Computed values

r²SCAN run on orthorhombic HfO3Sr (No. 62), (101) face finished: surface energy = 1.33 J/m²
HSE06+D3 run on Bi2S3 (No. 166) finished: theoretical band gap = 1.11 eV [lab value: Bi2S3 (orthorhombic, Pnma): band gap 1.3 eV]
r²SCAN run on Cr2K2MnSe6 (No. 12) finished: density = 4.30 g/cm³, energy above competing phases = -13 meV/atom, cohesive energy = 3.49 eV/atom
Meep, on r2SCAN+U with the gap of HSE06 run on A-site-ordered perovskite Cu3Fe4O12Sm, gap: HSE06, wavelength: 365, period: 100, width: 30, height: 150 finished: wire-grid extinction ratio at 365 nm = 8.7 dB, wire-grid transmittance at 365 nm = 73 %
r²SCAN run on B2W3 (No. 127) finished: density = 16.58 g/cm³, energy above competing phases = 34 meV/atom, cohesive energy = 7.53 eV/atom, states at Fermi level = 0.40 per eV per atom
r2SCAN+rVV10 run on Be4SeTe3 (No. 215), (211) face finished: surface energy = 0.82 J/m²
r²SCAN run on Ga4O9Sr3 (No. 2), (101) face finished: surface energy = 1.00 J/m²
r²SCAN run on Au8S6Sn (No. 33) finished: net magnetic moment = 0.00 μB per atom
phonons alone in PBEsol, at 300 K run on Tb2PtAl4Si2 (I4/mmm) finished: mean free path of electrons at 300 K = 8.7 nm
anisotropic Eliashberg theory in r2SCAN run on YThAs2 (I41/amd) finished: superconducting temperature by anisotropic Eliashberg theory in r2SCAN = 0.0 K
rev-vdW-DF2 run on hexagonal antiperovskite Ba3BiN finished: formation energy = -0.95 eV per atom
r²SCAN run on B6O18ScSr6Y (No. 148), (3-2-12) face finished: ionization potential = 5.60 eV
HSE run on Ag2HgGeTe4 (I-4), temperature: 300 finished: lattice thermal conductivity in its best direction at 300 K by the Boltzmann equation in HSE06 = 0.79 W/(m K), mean lattice thermal conductivity with one isotope of each element at 300 K by the Boltzmann equation in HSE06 = 0.79 W/(m K), share of the heat-carrying phonons' scattering that is by four-phonon collisions at 300 K by the Boltzmann equation in HSE06 = 26.4 %, free path beyond which half of the heat is carried at 300 K by the Boltzmann equation in HSE06 = 57.6 nm, lattice thermal conductivity along a at 300 K by the Boltzmann equation in HSE06 = 0.79 W/(m K), lattice thermal conductivity along b at 300 K by the Boltzmann equation in HSE06 = 0.79 W/(m K)
HSE run on CdGaSSb (No. 160) finished: volume = 27.3 Å³ per atom
r²SCAN run on IrSc3 (No. 62), (101) face finished: surface energy = 1.46 J/m²
r²SCAN run on FeAl5 (I4/mcm) finished: width of the hyperbolic range of photon energy = 0.00 eV, chroma C* = 3, lightness L* = 79, redness a* = -1, yellowness b* = -3, least plasma energy over polarisations = 2.43 eV
HSE run on N4Zr3 (No. 62) finished: theoretical least direct gap = 1.99 eV [lab value: N4Zr3 (cubic (c-N4Zr3), I-43d): band gap 1.6 eV]
r²SCAN run on hexagonal B2Nb finished: bulk modulus = 296 GPa
HSE run on BiHoS3 (No. 161) (remark: 4f levels left out) finished: theoretical least direct gap = 2.53 eV
r²SCAN run on CuNi3 (No. 221), (100) face finished: surface energy = 2.32 J/m²
r2SCAN+rVV10, harmonic run on AsAuSb (No. 198) finished: lowest phonon among the waves that double the cell (negative if imaginary) by r2SCAN = 35 cm⁻¹, highest phonon at Γ without the LO shift by r2SCAN = 199 cm⁻¹, lowest optical phonon at Γ (negative if imaginary) by r2SCAN = 54 cm⁻¹, mean phonon frequency by r2SCAN = 127 cm⁻¹, zero-point energy by r2SCAN = 23.5 meV per atom, ratio of the lowest phonon gap's upper edge to its lower (1 if there is no gap) by r2SCAN = 1.09
r2SCAN+U, with independent particles run on CuO6V2 (No. 2), gap: own, wavelength: 365, period: 100, width: 30, height: 150 finished: film's refractive index n at 365 nm = 2.88, film's extinction coefficient k at 365 nm = 0.73
r2SCAN+rVV10 run on Ba4Bi3LiO11 (No. 38) finished: formation energy = -2.07 eV per atom
r²SCAN run on Ge5Ni3Pr2 (No. 72), (101) face, without spin polarization finished: surface energy = 1.12 J/m²
MPB, on r2SCAN with the gap of HSE06 run on Al2SiTe (No. 122) finished: least pitch of two waveguides at 1550 nm = 1159 nm
r2SCAN+rVV10 run on LaO4TiTl (No. 129) finished: formation energy = -3.02 eV per atom
r2SCAN+rVV10 run on Ge7HoRh3 (No. 167), (01-18) face finished: work function = 4.55 eV
r²SCAN run on NZr4 (No. 164), (01-12) face finished: work function = 3.74 eV
r²SCAN run on SiP4O12 (Pbcn) finished: net magnetic moment = 0.00 μB per atom
r2SCAN+U run on CuFeO3 (No. 10) finished: shear modulus = 82 GPa, Young's modulus = 211 GPa
HSE06, on the structure from r2SCAN, of the electrons alone, at long wavelengths run on GeHg3O4 (No. 1) finished: refractive index in HSE06 = 2.115, birefringence in HSE06 = 0.502
r2SCAN+rVV10 run on SiTe4Y5 (No. 87), (310) face finished: work function = 3.16 eV